First-principles data

crystal, symmetry, experiment, functional, remark, result
AuInS2, P3m1, -, MACE-MPA-0 (machine-learned potential), -, shear modulus (Hill average) 4.18 GPa; Young's modulus (Hill average) 12.02 GPa; elastic constant C11 57.37 GPa; elastic constant C12 53.55 GPa; elastic constant C13 14.64 GPa; elastic constant C33 35.05 GPa
YInN2, R-3m, -, PET-MAD-S 1.6 (machine-learned potential), -, shear modulus (Hill average) 84.74 GPa; Young's modulus (Hill average) 220.6 GPa; elastic constant C11 334.8 GPa; elastic constant C12 121.2 GPa; elastic constant C13 105.9 GPa; elastic constant C33 330.1 GPa
TaVGe2, R-3m, -, PET-OMat-S (machine-learned potential), not the ground state, shear modulus (Hill average) 41.71 GPa; Young's modulus (Hill average) 113.8 GPa; elastic constant C11 195.7 GPa; elastic constant C12 93.71 GPa; elastic constant C13 128.7 GPa; elastic constant C33 170.5 GPa
NbTaC, R3m, -, SevenNet-0 (machine-learned potential), -, shear modulus (Hill average) 66.48 GPa; Young's modulus (Hill average) 182.3 GPa; elastic constant C11 332.3 GPa; elastic constant C12 173.2 GPa; elastic constant C13 188.0 GPa; elastic constant C33 357.2 GPa
wurtzite aluminum antimonide, -, "AlSb (F-43m): shear modulus 31.9 GPa, Young's modulus 83 GPa (polycrystal, 298 K)", RPBE+D3, -, shear modulus (Hill average) 29.09 GPa; Young's modulus (Hill average) 73.71 GPa; elastic constant C11 95.13 GPa; elastic constant C12 36.08 GPa; elastic constant C13 24.82 GPa
InGa5P5Sb, P3m1, -, GFN1-xTB (tight binding), -, shear modulus (Hill average) 32.07 GPa; Young's modulus (Hill average) 83.29 GPa; elastic constant C11 112.8 GPa; elastic constant C12 50.89 GPa; elastic constant C13 36.99 GPa; elastic constant C33 146.3 GPa
MgBeZn2S4, R3m, -, PET-MAD-S 1.6 (machine-learned potential), -, shear modulus (Hill average) 32.51 GPa; Young's modulus (Hill average) 84.83 GPa; elastic constant C11 120.7 GPa; elastic constant C12 49.26 GPa; elastic constant C13 41.01 GPa; elastic constant C33 148.7 GPa
ordered Sn0.5Ge0.25Si0.25, P-4m2, -, GGA-PBEsol, -, shear modulus (Hill average) 34.19 GPa; Young's modulus (Hill average) 85.36 GPa; elastic constant C11 107.2 GPa; elastic constant C12 22.99 GPa; elastic constant C13 39.97 GPa; elastic constant C33 88.72 GPa
ordered Mg0.5Zn0.5S0.25Te0.75, Pmm2, -, PET-OMat-S (machine-learned potential), -, shear modulus (Hill average) 17.51 GPa; Young's modulus (Hill average) 46.01 GPa; Poisson's ratio (Hill average) 0.314; longitudinal speed of sound in a polycrystal 3.903 km/s; transverse speed of sound in a polycrystal 2.034 km/s; elastic Debye temperature 220.2 K
Se (selenium), P3_121, "shear modulus 9 GPa, Young's modulus 24 GPa, C11 18.7 GPa (hexagonal, single crystal, 300 K), C12 7.3 GPa (trigonal, single crystal, 298 K), C13 26.2 GPa (hexagonal, single crystal, 300 K)", PBE+SOC, doubtful: it relaxed to a cell whose proportions differ from the given one's by over 8%, shear modulus (Hill average) 6.19 GPa; Young's modulus (Hill average) 15.15 GPa; elastic constant C11 7.21 GPa; elastic constant C12 2.37 GPa; elastic constant C13 8.96 GPa
MnCoNi6, P4/mmm, -, SevenNet-l3i5 (machine-learned potential), -, shear modulus (Hill average) 86.42 GPa; Young's modulus (Hill average) 223.7 GPa; elastic constant C11 249.4 GPa; elastic constant C12 146.1 GPa; elastic constant C13 147.4 GPa; elastic constant C33 247.7 GPa
NbSi4C5, P3m1, -, GFN1-xTB (tight binding), doubtful: the cell is unstable against strain in DFT, shear modulus (Hill average) 91.44 GPa; Young's modulus (Hill average) 234.1 GPa; elastic constant C11 333.4 GPa; elastic constant C12 118.9 GPa; elastic constant C13 84.30 GPa; elastic constant C33 353.1 GPa